With PBEsol, we obtain for monoclinic cobalt platinum ruthenium silicide (CoPt2RuSi4) (space group Pm, monoclinic) a mean density of states in a window of roughly ±0.2 eV centred on EF of 0.276 states/eV per atom, a spin polarization near EF of 8.44 % and a maximum local spin moment of 0.133 μ_B.
Calculations on BaSrRuHfO6 (space group F-43m) with PBEsol yield a mean density of states in a window of roughly ±0.2 eV centred on EF of 0.273 states/eV per atom, a spin polarization near EF of -90.05 % and a maximum local spin moment of 1.376 μ_B.
With AM05, we obtain for CsCl-type CoTi (-0.75% uniaxial strain parallel to [111]) (remark: doubtful) a mean density of states in a window of roughly ±0.2 eV centred on EF of 1.348 states/eV per atom, a mean Fermi velocity ⟨vF⟩ of 3.272 10⁵ m/s, an elastic strain energy of 0.387 meV atom⁻¹ and a σ (uniaxial, tension positive) of -1.320 GPa.
Calculations on monoclinic titanium tin niobium sulfide (TiSnNbS6) (space group Cm, monoclinic) with r²SCAN (remark: doubtful) yield a mean density of states in a window of roughly ±0.2 eV centred on EF of 0.285 states/eV per atom.
Calculations on rhombohedral Al2BiP (space group R3m, rhombohedral) ((11-20)-plane biaxial strain: -0.75%) with PBE yield a mean density of states in a window of roughly ±0.2 eV centred on EF of 0.049 states/eV per atom, an elastic strain energy of 1.047 meV atom⁻¹ and an average in-plane normal stress (+ tensile, − compressive) of -0.847 GPa.
Calculations on monoclinic intermetallic Hf4AuCu (space group C2/m, monoclinic) with PBE yield a mean density of states in a window of roughly ±0.2 eV centred on EF of 0.493 states/eV per atom.
Calculations on Heusler MnNi2Sb with PBEsol yield a mean density of states in a window of roughly ±0.2 eV centred on EF of 0.545 states/eV per atom, a mean Fermi velocity ⟨vF⟩ of 4.567 10⁵ m/s, a spin polarization near EF of -9.41 %, a maximum local spin moment of 3.478 μ_B, a directionally averaged bare plasma frequency of 5.300 eV and a direction-averaged resistivity scaling figure of merit (ρ0λ) of 9.865 10⁻¹⁶ Ω m².
Calculations on hexagonal intermetallic LaPt5 (space group P6/mmm, hexagonal) (sheared by +1.8% between the [1-100] and [11-20] axes) with r²SCAN (remark: doubtful) yield a mean density of states in a window of roughly ±0.2 eV centred on EF of 0.691 states/eV per atom.
With LDA, we obtain for rhombohedral iron sulfide (Fe2S3) (space group R-3c, rhombohedral) (remark: doubtful) a mean density of states in a window of roughly ±0.2 eV centred on EF of 0.364 states/eV per atom.
Calculations on Na2CoPbO4 (space group C2/m) with PBE (remark: doubtful) yield a mean density of states in a window of roughly ±0.2 eV centred on EF of 0.183 states/eV per atom and a spin polarization near EF of -86.14 %.
Calculations on tetragonal intermetallic RuNi (space group P4/mmm, tetragonal) (with the lattice vectors of RuIr) with PBE yield a mean density of states in a window of roughly ±0.2 eV centred on EF of 1.761 states/eV per atom, a mean Fermi velocity ⟨vF⟩ of 2.980 10⁵ m/s and a maximum local spin moment of 0.000 μ_B.
With LDA, we obtain for hexagonal tantalum molybdenum sulfide (TaMoS4) (space group P-6m2, hexagonal) (sheared by +1.5% between the [1-100] and [11-20] axes) a mean density of states in a window of roughly ±0.2 eV centred on EF of 0.392 states/eV per atom, an elastic strain energy of 0.984 meV atom⁻¹ and a shear stress τ of 1.199 GPa.
With r²SCAN, we obtain for cubic nickel mercury germanide (Ni2HgGe) (space group Fm-3m, cubic) a mean density of states in a window of roughly ±0.2 eV centred on EF of 0.546 states/eV per atom and a mean Fermi velocity ⟨vF⟩ of 5.498 10⁵ m/s.
With r²SCAN, we obtain for trigonal intermetallic PdAu2In3 (space group P3m1, trigonal) (remark: doubtful) a mean density of states in a window of roughly ±0.2 eV centred on EF of 0.290 states/eV per atom.
Calculations on orthorhombic intermetallic ZrGa2 (space group Fddd, orthorhombic) with PBEsol yield a mean density of states in a window of roughly ±0.2 eV centred on EF of 0.735 states/eV per atom.
With LAK, we obtain for orthorhombic C2GeSi2Sn (space group Imm2, orthorhombic) (at a pressure of 3 GPa) a mean density of states in a window of roughly ±0.2 eV centred on EF of 0.227 states/eV per atom.
Calculations on hexagonal zirconium cobalt boride (ZrCo3B2) (space group P6/mmm, hexagonal) with WC yield a mean density of states in a window of roughly ±0.2 eV centred on EF of 0.519 states/eV per atom.
With r2SCAN+rVV10, we obtain for hexagonal As2Hf3S3 (space group P-62m, hexagonal) a mean density of states in a window of roughly ±0.2 eV centred on EF of 0.121 states/eV per atom.
Calculations on MoSi2-type CuHf2 with PBEsol yield a mean density of states in a window of roughly ±0.2 eV centred on EF of 0.490 states/eV per atom and a mean Fermi velocity ⟨vF⟩ of 4.006 10⁵ m/s.
Calculations on tetragonal intermetallic ScZrRu3Ni3 (space group P-4m2, tetragonal) with LAK yield a mean density of states in a window of roughly ±0.2 eV centred on EF of 0.882 states/eV per atom.
Calculations on hexagonal zirconium vanadium nitride (ZrVN2) (space group P-6m2, hexagonal) (with the lattice vectors of ZrTiN2) with PBE yield a mean density of states in a window of roughly ±0.2 eV centred on EF of 0.671 states/eV per atom.
With r²SCAN, we obtain for monoclinic CGe3 (space group C2/m, monoclinic) a mean density of states in a window of roughly ±0.2 eV centred on EF of 0.046 states/eV per atom.
With PBE, we obtain for a nanosheet of NbSSe a mean density of states in a window of roughly ±0.2 eV centred on EF of 0.939 states/eV per atom.
Calculations on trigonal CTa2 (space group P-3m1, trigonal) (with the lattice vectors of CV2) with PW91 yield a mean density of states in a window of roughly ±0.2 eV centred on EF of 0.375 states/eV per atom and a mean Fermi velocity ⟨vF⟩ of 5.112 10⁵ m/s.
Calculations on rhombohedral La2O6PtSi (space group R-3, rhombohedral) with r2SCAN+rVV10 yield a mean density of states in a window of roughly ±0.2 eV centred on EF of 0.756 states/eV per atom.
With PBE, we obtain for tetragonal GeNi6Si (space group P4/mmm, tetragonal) (-2% uniaxial strain parallel to [001]) (remark: doubtful) a mean density of states in a window of roughly ±0.2 eV centred on EF of 0.482 states/eV per atom.
With WC, we obtain for tetragonal intermetallic InGaBi2 (space group P4/mmm, tetragonal) (+4.5% biaxial (001) strain at constant perpendicular cell length) a mean density of states in a window of roughly ±0.2 eV centred on EF of 0.599 states/eV per atom and a mean Fermi velocity ⟨vF⟩ of 8.402 10⁵ m/s.
Calculations on rhombohedral zirconium aluminum carbide (Zr5Al2C3) (space group R-3m, rhombohedral) (-1.5% uniaxial strain parallel to [11-20]) with optB88-vdW yield a mean density of states in a window of roughly ±0.2 eV centred on EF of 0.306 states/eV per atom.
Calculations on hexagonal rhenium oxide (ReO3) (space group P6322, hexagonal) (+3% biaxial (0001) strain at constant perpendicular cell length) with PBE yield a mean density of states in a window of roughly ±0.2 eV centred on EF of 0.229 states/eV per atom, an elastic strain energy of 24.25 meV atom⁻¹ and an average in-plane normal stress (+ tensile, − compressive) of 10.69 GPa.
With PBEsol, we obtain for cubic intermetallic AuZn (space group Pm-3m, cubic) (with the lattice vectors of CuZn) a mean density of states in a window of roughly ±0.2 eV centred on EF of 0.205 states/eV per atom, a mean Fermi velocity ⟨vF⟩ of 15.66 10⁵ m/s, a G_Hill of 69.09 GPa, a Hill-averaged Young's modulus of 196.0 GPa, a second-order elastic constant C11 of 423.1 GPa and a second-order elastic constant C12 of 390.2 GPa.
With LDA, we obtain for tetragonal strontium copper oxide (Sr2CuO4) (space group I4/mmm, tetragonal) (+1.5% uniaxial strain parallel to [001]) (remark: doubtful) a mean density of states in a window of roughly ±0.2 eV centred on EF of 0.443 states/eV per atom.
With PBE, we obtain for beta-BFe ((001)-plane biaxial strain: +1%) a mean density of states in a window of roughly ±0.2 eV centred on EF of 0.797 states/eV per atom, a spin polarization near EF of -70.45 %, a maximum local spin moment of 1.253 μ_B, an elastic strain energy of 2.351 meV atom⁻¹ and an average in-plane normal stress (+ tensile, − compressive) of 4.924 GPa. Experiment gives unstrained BFe (Pnma) an ordered moment of 1.1 μB (for Fe, 4 K, magnetisation).